First-principles data

zinc-blende InAs by LDA => mean atomic volume 27.8 Å^3/atom; vs experiment: volume 27.79 Å³/atom (diffraction)